Calculations on intermetallic Hf2NbGa in P4/mmm with PET-OMAD-S (machine-learned potential) yield a lowest zone-center optical phonon frequency (negative if imaginary) of 90.85 cm⁻¹.

With RPA@r²SCAN, we obtain for intermetallic Hf2PdAl3 in R-3m a heat of formation of -0.62 eV/atom.

With HISS, we obtain for Y2OsAgC (yttrium osmium silver carbide) in P4/mmm a computed electronic band gap of 0.00 eV.

With PBEsol, we obtain for ZnTa3B8 in P6/mmm a density of states within about 0.4 eV of the Fermi energy of 0.234 states/eV per atom.

With LDA, we obtain for ordered AlP0.8Sb0.2 in Cm (remark: doubtful) an electron effective mass of 0.32 m_e.

Calculations on Ca2NCl in R-3m with EV93 yield a computed minimum vertical band gap of 2.648 eV.

With PBEsol, we obtain for ordered Mg0.75Zn0.25O in P3m1 (under uniaxial strain of +2% in the [0001] direction) a volume per atom of 12.0 Å³/atom.

Experiment gives unstrained SiS2 (I-42d) a volume of 21.34 Å³/atom (diffraction). With LDA, we obtain for HP1-SiS2 (under uniaxial strain of +2.4% in the [010] direction) a volume per atom of 21.7 Å³/atom.

Calculations on Ba2FeAgO6 (barium iron silver oxide) in Fm-3m with r2SCAN (remark: not the ground state) yield a bulk elastic modulus of 121 GPa.

Calculations on TiHfCu2Ge4 (titanium hafnium copper germanide) in P4mm (same cell size and shape as TiTaCu2Ge4) with HSE06 yield a computed electronic band gap of 0.00 eV.

Calculations on intermetallic SrScIn in P4/nmm with optPBE-vdW yield a density of states within about 0.4 eV of the Fermi energy of 0.855 states/eV per atom.

With r2SCAN, we obtain for ordered Sc0.75In0.25N in Pm-3m (at 1.5 gigapascals) a volume per atom of 11.7 Å³/atom.